Q: What does DFT (PBEsol) give for AlBAs2 (space group R3m) (at 5 GPa)?
A: The a-axis lattice constant is 3.608 Å, the cell length c is 18.39 Å, the density is 4.508 g/cc, the average distance from each atom to its closest neighbor is 2.149 Å, the shortest B nearest-neighbour distance is 2.047 Å and the maximum first-shell bond length around boron is 2.175 Å.

Task: estimate the DFT (r2SCAN) result for Sn2GeSi (space group P-4m2).
Answer: a-axis lattice constant 4.294 Å, cell length c 6.061 Å, density 5.026 g/cc, average distance from each atom to its closest neighbor 2.620 Å, shortest Ge nearest-neighbour distance 2.643 Å and maximum first-shell bond length around germanium 2.643 Å

Task: estimate the DFT (PBEsol) result for HfSiC2 (space group P3m1) (-0.8% uniaxial strain parallel to [1-100]).
Answer: a-axis lattice constant 3.346 Å, cell length c 5.339 Å, density 7.364 g/cc, average distance from each atom to its closest neighbor 1.942 Å, shortest Si nearest-neighbour distance 1.850 Å and maximum first-shell bond length around silicon 2.005 Å

Q: What does DFT (r2SCAN) give for GaBAs2 (space group P-4m2) (under biaxial strain of -2.4% in the (001) plane)?
A: The a-axis lattice constant is 3.573 Å, the cell length c is 5.441 Å, the density is 5.506 g/cc, the average distance from each atom to its closest neighbor is 2.191 Å, the shortest Ga nearest-neighbour distance is 2.373 Å and the maximum first-shell bond length around gallium is 2.373 Å.

Task: estimate the DFT (PBEsol) result for antiperovskite Ca3NSb.
Answer: a-axis lattice constant 4.803 Å, density 3.836 g/cc, average distance from each atom to its closest neighbor 2.601 Å, shortest Ca nearest-neighbour distance 2.402 Å and maximum first-shell bond length around calcium 2.402 Å
Experimentally, Ca3NSb (Pm-3m) has a = 4.854 Å (powder X-ray diffraction).

Q: What does DFT (PBEsol) give for D022-TiGa3 (under biaxial strain of -0.5% in the (001) plane)?
A: The a-axis lattice constant is 3.727 Å, the cell length c is 8.698 Å, the density is 7.067 g/cc, the average distance from each atom to its closest neighbor is 2.635 Å, the shortest Ga nearest-neighbour distance is 2.635 Å and the maximum first-shell bond length around gallium is 2.864 Å.
In the lab, unstrained TiGa3 (D022, I4/mmm) shows a = 3.789, c = 8.734 Å.

Q: What does DFT (PBEsol) give for zinc(II) oxide (space group F-43m) (15 GPa)?
A: The a-axis lattice constant is 4.424 Å, the density is 6.241 g/cc, the average distance from each atom to its closest neighbor is 1.916 Å, the shortest Zn nearest-neighbour distance is 1.916 Å, the maximum first-shell bond length around zinc is 1.916 Å and the volumetric strain is -8.095 %.
Experimentally, ZnO (hexagonal, P63mc) at ambient pressure has a density of 5.7 g/cm³ (293 K). Experimentally, ZnO (zinc blende, F-43m) at ambient pressure has a = 4.463 Å.

Task: estimate the DFT (r2SCAN) result for CABB (space group Fm-3m) (1.5 GPa).
Answer: a-axis lattice constant 11.15 Å, density 5.095 g/cc, average distance from each atom to its closest neighbor 2.995 Å, shortest Br nearest-neighbour distance 2.749 Å, maximum first-shell bond length around bromine 2.824 Å and volumetric strain -5.073 %
Experiment gives Cs2AgBiBr6 (cubic double perovskite, Fm-3m) at ambient pressure a = 11.278 Å (300 K, neutron powder diffraction).

Q: What does DFT (r2SCAN) give for β-PbO2 (space group P42/mnm) (at 3 GPa)?
A: The a-axis lattice constant is 4.944 Å, the cell length c is 3.408 Å, the density is 9.534 g/cc, the average distance from each atom to its closest neighbor is 2.146 Å, the shortest Pb nearest-neighbour distance is 2.146 Å and the maximum first-shell bond length around lead is 2.174 Å.
When PbO2 (P42/mnm) at ambient pressure is measured, the density is 9.37 g/cm³ (298 K). When PbO2 (rutile, P42/mnm) at ambient pressure is measured, a = 4.93, c = 3.37 Å.

Task: estimate the DFT (PBEsol) result for tantalum metal (space group Im-3m) (4 GPa).
Answer: a-axis lattice constant 3.262 Å, density 17.31 g/cc, average distance from each atom to its closest neighbor 2.825 Å, shortest Ta nearest-neighbour distance 2.825 Å, maximum first-shell bond length around tantalum 2.825 Å and volumetric strain -1.867 %
Experiment gives Ta (bcc, Im-3m) at ambient pressure a = 3.3 Å (298 K). Experiment gives Ta (cubic, Im-3m) at ambient pressure a density of 16.4 g/cm³.

Q: What does DFT (PBEsol) give for α-sodium cobalt oxide?
A: The a-axis lattice constant is 2.890 Å, the cell length c is 15.38 Å, the density is 5.100 g/cc, the average distance from each atom to its closest neighbor is 2.023 Å, the shortest Co nearest-neighbour distance is 1.925 Å and the maximum first-shell bond length around cobalt is 1.925 Å.
Experimentally, it has a = 2.88, c = 15.58 Å (rhombohedral, ABCABC oxygen packing, powder).

Task: estimate the DFT (PBEsol) result for B2 AgCd.
Answer: a-axis lattice constant 3.310 Å, density 10.09 g/cc and average distance from each atom to its closest neighbor 2.867 Å
When it is measured, a = 3.332 Å (β' (B2), stable below 210 °C).

Q: What does DFT (PBEsol) give for AlBP2 (space group P3m1) (-0.5% biaxial strain in the (11-20) plane)?
A: The a-axis lattice constant is 3.475 Å, the cell length c is 5.959 Å, the density is 2.648 g/cc, the average distance from each atom to its closest neighbor is 2.072 Å, the shortest P nearest-neighbour distance is 1.971 Å and the maximum first-shell bond length around phosphorus is 2.361 Å.

Task: estimate the DFT (r2SCAN) result for SiGe (space group P-3m1).
Answer: a-axis lattice constant 3.907 Å, cell length c 6.460 Å, density 3.917 g/cc, average distance from each atom to its closest neighbor 2.396 Å, shortest Ge nearest-neighbour distance 2.413 Å and maximum first-shell bond length around germanium 2.420 Å

Q: What does DFT (r2SCAN) give for LiCu2P2 (space group I4/mmm)?
A: The a-axis lattice constant is 3.859 Å, the cell length c is 9.482 Å, the density is 4.609 g/cc and the average distance from each atom to its closest neighbor is 2.373 Å.
Experimentally, it has a = 3.887, c = 9.55 Å (diffraction).

Q: What does DFT (PBEsol) give for In3GaP4 (space group P-4m2)?
A: The a-axis lattice constant is 4.073 Å, the cell length c is 11.57 Å, the density is 4.655 g/cc and the average distance from each atom to its closest neighbor is 2.482 Å.

Q: What does DFT (PBEsol) give for A15 Ti3Pt?
A: The a-axis lattice constant is 4.981 Å, the density is 9.099 g/cc and the average distance from each atom to its closest neighbor is 2.564 Å.
In the lab, it shows a = 5.033 Å (A15).

Q: What does DFT (PBEsol) give for rock-salt lead(II) sulfide?
A: The a-axis lattice constant is 5.903 Å, the density is 7.725 g/cc, the average distance from each atom to its closest neighbor is 2.952 Å and the mean nearest-neighbour (NN) distance of lead for a coordination number of 6 is 2.952 Å.
As measured, PbS (Fm-3m) has a = 5.936 Å (cubic, 299 K) and a density of 7.5 g/cm³ (300 K).

Q: What does DFT (PBEsol) give for D019 trititanium aluminide (3 GPa)?
A: The a-axis lattice constant is 5.635 Å, the cell length c is 4.572 Å, the density is 4.506 g/cc, the average distance from each atom to its closest neighbor is 2.768 Å, the shortest Ti nearest-neighbour distance is 2.762 Å and the maximum first-shell bond length around titanium is 2.874 Å.
As measured, Ti3Al (P63/mmc) at ambient pressure has a density of 4.2 g/cm³. As measured, Ti3Al (α2 (DO19), P63/mmc) at ambient pressure has a = 5.775, c = 4.638 Å.

Task: estimate the DFT (PBEsol) result for TaNbC (space group P3m1).
Answer: a-axis lattice constant 3.103 Å, cell length c 4.936 Å, density 11.54 g/cc and average distance from each atom to its closest neighbor 2.178 Å

Q: What does DFT (PBEsol) give for Ga2AlP3 (space group I-4m2)?
A: The a-axis lattice constant is 3.853 Å, the cell length c is 16.34 Å, the density is 3.550 g/cc and the average distance from each atom to its closest neighbor is 2.358 Å.

Task: estimate the DFT (PBEsol) result for CsCl-type MgAg (10 GPa).
Answer: a-axis lattice constant 3.168 Å, density 6.901 g/cc, average distance from each atom to its closest neighbor 2.744 Å, shortest Ag nearest-neighbour distance 2.744 Å, maximum first-shell bond length around silver 2.744 Å and volumetric strain -10.20 %
Measurements on MgAg (CsCl type (B2), Pm-3m) at ambient pressure find a = 3.287 Å. Measurements on MgAg (beta', Pm-3m) at ambient pressure find a density of 6.05 g/cm³ (single crystal, 250 K).

Q: What does DFT (PBEsol) give for rutile-type ruthenium(IV) oxide (under biaxial strain of +1.5% in the (001) plane)?
A: The a-axis lattice constant is 4.533 Å, the cell length c is 3.056 Å, the density is 7.037 g/cc, the average distance from each atom to its closest neighbor is 1.952 Å, the shortest O nearest-neighbour distance is 1.952 Å and the maximum first-shell bond length around oxygen is 1.976 Å.
Experiment gives unstrained RuO2 (P42/mnm) a = 4.5, c = 3.107 Å. Experiment gives unstrained RuO2 (rutile, P42/mnm) a density of 7.1 g/cm³.

Task: estimate the DFT (PBEsol) result for gallium(III) nitride (12 GPa).
Answer: a-axis lattice constant 3.124 Å, cell length c 5.092 Å, density 6.461 g/cc, average distance from each atom to its closest neighbor 1.910 Å, shortest N nearest-neighbour distance 1.910 Å and maximum first-shell bond length around nitrogen 1.916 Å
Measurements on GaN (hexagonal, P63mc) at ambient pressure find a = 3.19, c = 5.18 Å and a density of 6.1 g/cm³ (293 K).

Task: estimate the DFT (PBEsol) result for tetragonal perovskite PTO (under biaxial strain of +2.4% in the (001) plane).
Answer: a-axis lattice constant 3.954 Å, average distance from each atom to its closest neighbor 2.015 Å and shortest Pb nearest-neighbour distance 2.524 Å
In experiments on unstrained PbTiO3 (tetragonal perovskite, P4mm), a = 3.903, c = 4.154 Å (293 K).

Task: estimate the DFT (r2SCAN) result for potassium tetrabromoplatinate (space group P4/mmm).
Answer: a-axis lattice constant 7.407 Å, cell length c 4.334 Å, density 4.141 g/cc, average distance from each atom to its closest neighbor 2.725 Å, shortest K nearest-neighbour distance 3.403 Å and maximum first-shell bond length around potassium 3.403 Å
Experimentally, K2PtBr4 (P4/mmm) has a = 7.35, c = 4.326 Å (cell quoted from ICSD 6063).

Task: estimate the DFT (PBEsol) result for WC-type niobium mononitride (space group P-6m2) (under biaxial strain of -2% in the (11-20) plane).
Answer: a-axis lattice constant 2.901 Å, cell length c 2.799 Å, density 8.556 g/cc, average distance from each atom to its closest neighbor 2.181 Å, shortest N nearest-neighbour distance 2.181 Å and maximum first-shell bond length around nitrogen 2.200 Å
When unstrained NbN (P-6m2) is measured, a = 2.94, c = 2.79 Å (diffraction). When unstrained NbN (phase not stated) is measured, the density is 8.4 g/cm³ (298 K).

Q: What does DFT (PBEsol) give for Cd2STe (space group P-4m2) (under biaxial strain of +1.5% in the (001) plane)?
A: The a-axis lattice constant is 4.435 Å, the cell length c is 6.006 Å, the density is 5.404 g/cc, the average distance from each atom to its closest neighbor is 2.630 Å, the shortest S nearest-neighbour distance is 2.578 Å and the maximum first-shell bond length around sulfur is 2.578 Å.

Q: What does DFT (PBEsol) give for Co4GeSi3 (space group R3)?
A: The a-axis lattice constant is 6.256 Å, the cell length c is 7.713 Å, the density is 7.483 g/cc and the average distance from each atom to its closest neighbor is 2.313 Å.

Task: estimate the DFT (PBEsol) result for Li2ZrN2 (space group P-3m1) (-1% uniaxial strain along [11-20]).
Answer: a-axis lattice constant 3.254 Å, cell length c 5.434 Å, density 4.462 g/cc, average distance from each atom to its closest neighbor 2.092 Å, shortest N nearest-neighbour distance 2.058 Å and maximum first-shell bond length around nitrogen 2.239 Å
Measurements on unstrained Li2ZrN2 (P-3m1) find a = 3.285, c = 5.461 Å (powder diffraction).

Task: estimate the DFT (PBEsol) result for tantalum phosphide (space group I4_1md).
Answer: a-axis lattice constant 3.310 Å, cell length c 11.29 Å, density 11.37 g/cc, average distance from each atom to its closest neighbor 2.512 Å, shortest Ta nearest-neighbour distance 2.512 Å and maximum first-shell bond length around tantalum 2.520 Å
In the lab, it shows a = 3.32, c = 11.34 Å (body-centred tetragonal, non-centrosymmetric, single crystal, 300 K, x-ray diffraction) and a density of 10.9 g/cm³ (NbAs type).

Q: What does DFT (PBEsol) give for GaBAsSb (space group R3m) (under biaxial strain of +0.8% in the (0001) plane)?
A: The a-axis lattice constant is 3.867 Å, the cell length c is 19.00 Å, the density is 5.610 g/cc, the average distance from each atom to its closest neighbor is 2.228 Å, the shortest Sb nearest-neighbour distance is 2.347 Å and the maximum first-shell bond length around antimony is 2.632 Å.